## CsCl-type MgSc
PET-OMAD-S (machine-learned potential) results
average volume per atom: 22.6 A^3/atom

## ordered In0.5Sc0.5N [P3m1]
GGA-PBE results
remark: doubtful
hole eff. mass (directional harmonic avg.): 0.548 m_e

## alpha-CsCl [Pm-3m], at 1.5 GPa
PET-OMAD-S (machine-learned potential) results
Voigt–Reuss–Hill shear modulus: 14.31 GPa
aggregate Young's modulus Y (VRH): 36.20 GPa
stiffness matrix element C11: 45.49 GPa
stiffness matrix element C12: 15.70 GPa
stiffness matrix element C44: 13.93 GPa
Poisson's ratio νH in the Hill approximation: 0.265
measured: CsCl (CsCl type, Pm-3m) at ambient pressure: shear modulus = 10.03 GPa (298 K, Hill average from single-crystal constants, ultrasonic pulse), C44 = 8 GPa (298 K), Poisson's ratio = 0.266 (298 K, Hill average from single-crystal constants, ultrasonic pulse); CsCl (Pm-3m) at ambient pressure: C11 = 36.4 GPa (single crystal, 293 K, ultrasonic), C12 = 8.89 GPa (single crystal, 300 K); CsCl (cubic, Pm-3m) at ambient pressure: Young's modulus = 25 GPa (293 K, polycrystal average from single-crystal data)

## ordered Ga0.5Al0.5N [P3m1], (0001)-plane biaxial strain: -2.4%
GGA-PBEsol results
polycrystalline longitudinal elastic wave velocity vl: 8.765 km s⁻¹
shear sound speed (polycrystalline): 4.799 km s⁻¹
Debye temperature from elastic wave velocities: 726.3 K